Benchmark for Nb2CS2 (P-3m1)

### Volume
| source | value | notes |
|---|---|---|
| experiment | 15.82 Å³/atom | diffraction |
| PBE | 17.77 Å³/atom | calculated |